Computed values

Task: estimate the MACE-MPA-0 (machine-learned potential) result for LaRuP in P4/nmm (remark: doubtful: it relaxed to a cell whose proportions differ from the given one's by over 8%; without LO-TO splitting).
Answer: highest phonon wavenumber at q = 0 (without LO–TO splitting) 308 cm⁻¹

Task: estimate the GGA-PBEsol result for ScGaZnO4 in R3m (+1.5% biaxial strain in the (0001) plane, other dimensions held) (remark: without LO-TO splitting).
Answer: highest phonon wavenumber at q = 0 (without LO–TO splitting) 627 cm⁻¹

Q: What does rVV10 give for SbI3Br2Cl6 in P-1 (at 1.5 GPa) (remark: without LO-TO splitting)?
A: The highest phonon wavenumber at q = 0 (without LO–TO splitting) is 330 cm⁻¹.

Q: What does GGA-PBEsol give for BaSrNBr in R3m (remark: without LO-TO splitting)?
A: The highest phonon wavenumber at q = 0 (without LO–TO splitting) is 371 cm⁻¹.

Task: estimate the MACE-MPA-0 (machine-learned potential) result for K$_{2}$RbNbO$_{4}$ in I-4 (remark: without LO-TO splitting).
Answer: highest phonon wavenumber at q = 0 (without LO–TO splitting) 753 cm⁻¹

Task: estimate the GGA-PBEsol result for SrAlZn$_{2}$Si$_{2}$ in P-3m1 (remark: without LO-TO splitting).
Answer: highest phonon wavenumber at q = 0 (without LO–TO splitting) 270 cm⁻¹

Task: estimate the r²SCAN result for SbPSe in Immm (remark: without LO-TO splitting).
Answer: highest phonon wavenumber at q = 0 (without LO–TO splitting) 532 cm⁻¹

Task: estimate the GGA-PBEsol result for CdHgZnS$_{3}$ in Pmm2 (remark: without LO-TO splitting).
Answer: highest phonon wavenumber at q = 0 (without LO–TO splitting) 314 cm⁻¹

Task: estimate the HSEsol result for FeS in P6$_{3}$/mmc (remark: without LO-TO splitting).
Answer: highest phonon wavenumber at q = 0 (without LO–TO splitting) 392 cm⁻¹

Task: estimate the PET-MAD-S 1.6 (machine-learned potential) result for ordered ZnSnAs$_{1.5}$Sb$_{0.5}$ in C2 (-1.6% (001) biaxial strain) (remark: without LO-TO splitting).
Answer: highest phonon wavenumber at q = 0 (without LO–TO splitting) 239 cm⁻¹

Task: estimate the GGA-PBEsol result for CsRbGeCl4 in I4mm (-1% uniaxial strain along [110]) (remark: without LO-TO splitting).
Answer: highest phonon wavenumber at q = 0 (without LO–TO splitting) 201 cm⁻¹

Q: What does r2SCAN+D3(BJ)-ATM give for Li5PS in P4/mmm (+1.6% uniaxial strain along [001]) (remark: without LO-TO splitting)?
A: The highest phonon wavenumber at q = 0 (without LO–TO splitting) is 493 cm⁻¹.

Q: What does SevenNet-l3i5 (machine-learned potential) give for ordered Cd$_{0.2}$Zn$_{0.8}$Se$_{0.8}$Te$_{0.2}$ in R3m (-1.6% (11-20) biaxial strain) (remark: without LO-TO splitting)?
A: The highest phonon wavenumber at q = 0 (without LO–TO splitting) is 215 cm⁻¹.

Task: estimate the GGA-PBEsol result for MgGeP$_{2}$O$_{8}$ in C2/m (remark: without LO-TO splitting).
Answer: highest phonon wavenumber at q = 0 (without LO–TO splitting) 1221 cm⁻¹

Q: What does GFN1-xTB (tight binding) give for ordered InP$_{0.8}$Sb$_{0.2}$ in Imm2 (-3.6% (100) biaxial strain) (remark: without LO-TO splitting)?
A: The highest phonon wavenumber at q = 0 (without LO–TO splitting) is 369 cm⁻¹.

Measurements on unstrained InSe (P-6m2) find a highest zone-centre phonon of 226 cm⁻¹ (Raman scattering).
Q: What does r2SCAN+D3(BJ) give for ε-InSe (+3.38% [1-100]/[0001] shear strain) (remark: without LO-TO splitting)?
A: The highest phonon wavenumber at q = 0 (without LO–TO splitting) is 229 cm⁻¹.

Task: estimate the HSE06 result for NbAg$_{3}$ in P4/nmm (remark: without LO-TO splitting).
Answer: highest phonon wavenumber at q = 0 (without LO–TO splitting) 220 cm⁻¹

Task: estimate the GGA-PBEsol result for ordered In$_{0.8}$Al$_{0.2}$P$_{0.2}$As$_{0.8}$ in Imm2 (uniaxial ε_[100] = +3%, ε$_{⊥}$ = 0) (remark: without LO-TO splitting).
Answer: highest phonon wavenumber at q = 0 (without LO–TO splitting) 333 cm⁻¹

Q: What does GGA-PBEsol give for HfW$_{3}$B$_{4}$ in Pmm2 (remark: without LO-TO splitting)?
A: The highest phonon wavenumber at q = 0 (without LO–TO splitting) is 681 cm⁻¹.

Task: estimate the PET-MAD-S 1.6+D3(BJ) (machine-learned potential) result for LiHfPdAl in F-43m (remark: without LO-TO splitting).
Answer: highest phonon wavenumber at q = 0 (without LO–TO splitting) 413 cm⁻¹

Q: What does PET-OMat-S (machine-learned potential) give for ordered YP$_{0.75}$Sb$_{0.25}$ in Cmmm (at the lattice parameters of Y$_{4}$As$_{3}$Sb) (remark: without LO-TO splitting)?
A: The highest phonon wavenumber at q = 0 (without LO–TO splitting) is 266 cm⁻¹.

Task: estimate the GGA-PBEsol result for orthorhombic Cd$_{2}$SnO$_{4}$ (-1.2% (100) biaxial strain) (remark: without LO-TO splitting).
Answer: highest phonon wavenumber at q = 0 (without LO–TO splitting) 591 cm⁻¹

Task: estimate the GGA-PBEsol result for Al$_{2}$NP in Pmn2$_{1}$ (at 12 GPa) (remark: without LO-TO splitting).
Answer: highest phonon wavenumber at q = 0 (without LO–TO splitting) 687 cm⁻¹

Task: estimate the HSE06 result for L12 CrPt3 in Pm-3m (+1.5% biaxial strain in the (110) plane) (remark: without LO-TO splitting).
Answer: highest phonon wavenumber at q = 0 (without LO–TO splitting) 221 cm⁻¹